Calculated properties

perovskite YGaO$_3$ [Pnma] by PBEsol => volume 10.9 Å³/atom
MgP$_2$O$_6$ [P$\bar{3}$1m] by PBEsol => formation energy -2.38 eV/atom
MoOs$_3$ [Pmmn], +0.75% isotropic strain within the (100) plane by HSE06 => theoretical band gap 0.00 eV
C$_{14}$H$_{20}$AgF$_{12}$N$_2$O$_2$ [P2/c] by rVV10 => volume 9.5 Å³/atom
MoSe$_2$ [P$\bar{6}$m2], under an applied pressure of 1 GPa by SOGGA11 => mean electron effective mass 0.62 m_e; vs lab value: MoSe2 (1H monolayer, P63/mmc): electron mass 0.8 m_e (monolayer, temperature dependence of Shubnikov-de Haas oscillation amplitude)
SrVO$_3$ [P2$_1$/m] by MACE-MPA-0 (machine-learned potential) (remark: doubtful: it relaxed to a cell whose proportions differ from the given one's by over 8%) => shear modulus (Hill average) 29.51 GPa, Young's modulus (Hill average) 77.23 GPa, Poisson's ratio (Hill average) 0.309, longitudinal speed of sound in a polycrystal 5.344 km/s, transverse speed of sound in a polycrystal 2.812 km/s, elastic Debye temperature 366.9 K; vs lab value: SrVO3 (Pm-3m): shear modulus 90 GPa, Young's modulus 224 GPa
ScZn$_3$AlO$_6$ [R3m], under an applied pressure of 1.5 GPa by evGW0@r2SCAN => theoretical band gap 4.51 eV
Mg$_3$HfTi$_2$Ag$_6$ [Cmmm] by MACE-MPA-0 (machine-learned potential) => volume 18.4 Å³/atom
Ga2SeS [P2/m] by PBEsol => bulk modulus 32 GPa
CaNb2O6 [C2/m] by LDA => mean electron effective mass 1.13 m_e
Ti6NiAl [Pm-3], -0.5% biaxial strain in the (001) plane by optPBE-vdW => density of states within about 0.2 eV of the Fermi level 1.435 states/eV per atom, energy relative to the unstrained cell 0.632 meV/atom, mean in-plane stress, positive in tension -1.007 GPa
Hf2InN [R-3m], +1% uniaxial strain along [11-20] by PET-OMat-S (machine-learned potential) => energy relative to the unstrained cell 0.903 meV/atom, uniaxial stress, positive in tension 1.732 GPa
Cu2CdGeTe4 [I-4] by r2SCAN => lattice constant a 6.124 Å, lattice constant c 12.27 Å, density 5.939 g/cm³, mean distance to the nearest neighbour 2.608 Å, shortest distance from Te to its first shell of neighbours 2.559 Å, longest distance from Te to its first shell of neighbours 2.809 Å; vs lab value: Cu2CdGeTe4 (tetragonal, I-42m): density 6.05 g/cm³
Au4InSn2Sb [Pmm2] by r2SCAN => theoretical band gap 0.00 eV
C$_6$H$_9$N$_5$Pd [P$\bar{1}$], under an applied pressure of 8 GPa by r2SCAN+D3(BJ) => longest distance from H to its first shell of neighbours 1.088 Å, change in volume -20.08 %
monoclinic C₁₂H₈AgN₅S₃ [C2] by HSE06+D3(BJ) (remark: doubtful: it includes the strain energy of another functional's geometry) => formation energy 0.18 eV/atom